First-principles data

hexagonal ThHg<sub>2</sub> (P6<sub>3</sub>/mmc) was studied in MACE-MPA-0 (machine-learned potential) (remark: doubtful: it relaxed to a cell whose proportions differ from the given one's by over 8%), where its G<sub>Hill</sub> equals 30.56 GPa, its Young's modulus E in the Hill approximation equals 80.83 GPa, its C<sub>11</sub> equals 141.3 GPa, its C<sub>12</sub> equals 69.83 GPa, its C<sub>13</sub> equals 61.08 GPa and its C<sub>33</sub> equals 72.03 GPa.
Within vdW-DF-cx, TaCr2 (P63/mmc) is found to have a DOS near E<sub>F</sub> (about ±0.4 eV) of 0.936 states/eV per atom.
As measured, Al0.25Ga0.75N (alloy) has an optical gap of 4.2 eV (film, nanostructure, 10 K, approximate absorption edge, waveguide layer in GaN quantum dot heterostructure, photoluminescence excitation). rhombohedral Ga<sub>3</sub>AlN<sub>4</sub> (R-3m) was studied in LDA, where its calculated band gap equals 1.19 eV.
Within PET-OMat-S (machine-learned potential), orthorhombic ZrSiH<sub>3</sub> (Cmcm) is found to have a ΔH<sub>f</sub> of -0.23 eV/atom.
monoclinic Pd<sub>2</sub>PSb<sub>2</sub>Cl (P2<sub>1</sub>) was studied in vdW-DF, where its DOS near E<sub>F</sub> (about ±0.4 eV) equals 0.333 states/eV per atom.
Experiment gives unstrained SrZrO3 (Pnma) a volume of 13.79 Å³/atom (diffraction). SrZrO3 (Cmcm) (-2.25% biaxial strain in the (001) plane) was studied in CHGNet 0.3.0 (machine-learned potential), where its average volume per atom equals 14.0 Å³ per atom.
HfRuPdSi2 (I-4m2) was studied in PET-OMat-S (machine-learned potential), where its ΔH<sub>f</sub> equals -0.70 eV/atom.
SrGaGeH (P3m1) (+2% biaxial strain in the (10-10) plane, other dimensions held) was studied in r²SCAN (remark: without LO-TO splitting), where its highest optical phonon frequency at Γ equals 1158 cm⁻¹.
Within PET-OMat-S (machine-learned potential), tetragonal SrAg<sub>2</sub>As<sub>2</sub> (P4/nmm) is found to have a B<sub>0</sub> of 62 GPa.
rhombohedral Hg<sub>2</sub>SSe (R3m) was studied in LDA, where its average volume per atom equals 26.3 Å³ per atom.
rhombohedral PbZnS<sub>2</sub> (R-3m) was studied in HSEsol, where its calculated band gap equals 0.50 eV.
In experiments on CsAu (Pm-3m), the optical gap is 2.6 eV (CsCl type, 298 K). Within B3LYP, CsCl-type CsAu (Pm-3m) is found to have a calculated band gap of 1.95 eV.
TiTaSi2 (P-6m2) (-2.4% biaxial strain in the (010) plane) was studied in LDA, where its average volume per atom equals 14.9 Å³ per atom.
trigonal PbSi<sub>3</sub>C<sub>4</sub> (P3m1) was studied in GFN1-xTB (tight binding), where its lowest optical-branch frequency at the BZ center (negative for an imaginary mode) equals 91.45 cm⁻¹.
monoclinic HfZrO<sub>4</sub> (Pc) (-1% uniaxial strain along [100]) was studied in GGA-PBE, where its average volume per atom equals 11.9 Å³ per atom.
Experiment gives LiTaO3 (R3c) a = 5.152, c = 13.778 Å (stoichiometric composition) and a density of 7450 kg/m³ (single crystal, trigonal 3m). LiNbO3-type LiTaO<sub>3</sub> was studied in GGA-PBE, where its cell parameter a equals 5.191 angstrom, its lattice parameter c equals 13.92 angstrom, its crystallographic density D<sub>x</sub> equals 7.238 g/cm³ and its average nearest-neighbor distance equals 1.956 angstrom.
Within rSCAN, tetragonal Sr<sub>2</sub>Fe<sub>2</sub>OS<sub>2</sub>F<sub>2</sub> (I4/mmm) is found to have a magnetic moment per atom of 0.89 μ_B/atom.
Mo4S4SeTe3 (P3m1) was studied in SCAN (remark: doubtful: it includes the strain energy of another functional's geometry), where its ΔH<sub>f</sub> equals -0.63 eV/atom.
hexagonal CoSb<sub>6</sub>Se<sub>2</sub> (P-62m) was studied in LDA (remark: without LO-TO splitting), where its highest optical phonon frequency at Γ equals 185 cm⁻¹.
Al2Se2ClBr (Pmm2) (-2.4% biaxial strain in the (001) plane) was studied in PBEsol+D3(BJ), where its strain energy E<sub>s</sub> equals 12.06 meV per atom and its mean in-plane stress σ<sub>∥</sub> (positive = tensile) equals -3.702 GPa.
A 2D sheet of SnGeSb<sub>4</sub>Te<sub>8</sub> was studied in GGA-PBEsol, where its electron affinity (EA) equals 4.34 eV.
Within SevenNet-0+D3(BJ) (machine-learned potential), orthorhombic NaLi<sub>3</sub>H<sub>4</sub> (Pmmm) is found to have a B<sub>0</sub> of 50 GPa.
monoclinic Hf<sub>2</sub>SSe<sub>2</sub>Te (Cm) was studied in PBE+D3(BJ) (remark: doubtful), where its DOS near E<sub>F</sub> (about ±0.4 eV) equals 0.152 states/eV per atom.
rhombohedral B<sub>2</sub>NP (R3m) (-1.5% biaxial strain in the (0001) plane) was studied in GFN1-xTB (tight binding), where its lowest optical-branch frequency at the BZ center (negative for an imaginary mode) equals 280.7 cm⁻¹.